How well do first-principles methods describe RbAlF4 (P4/mbm)?

Volume
- experiment: 13.75 Å³/atom (diffraction)
- experiment: 13.74 Å³/atom (diffraction)
- experiment: 13.84 Å³/atom (diffraction)
- calculated, PET-MAD-S 1.6 (machine-learned potential): 13.72 Å³/atom
- calculated, r2SCAN: 13.68 Å³/atom
- calculated, r2SCAN0: 13.45 Å³/atom
- calculated, PBE: 14.64 Å³/atom
- calculated, PET-OMat-S+D3(BJ) (machine-learned potential): 14.08 Å³/atom
- calculated, r2SCAN+rVV10: 13.41 Å³/atom
- calculated, PBEsol: 13.76 Å³/atom
- calculated, LDA: 12.92 Å³/atom

Lattice constant c
- experiment: 6.282 Å (diffraction)
- experiment: 6.283 Å (TlAlF4-related)
- experiment: 6.291 Å (diffraction)
- calculated, r2SCAN: 6.29 Å
- calculated, PBEsol: 6.292 Å

Lattice constant a
- experiment: 5.123 Å (diffraction)
- experiment: 5.138 Å (diffraction)
- experiment: 5.125 Å (TlAlF4-related)
- calculated, PBEsol: 5.123 Å
- calculated, r2SCAN: 5.103 Å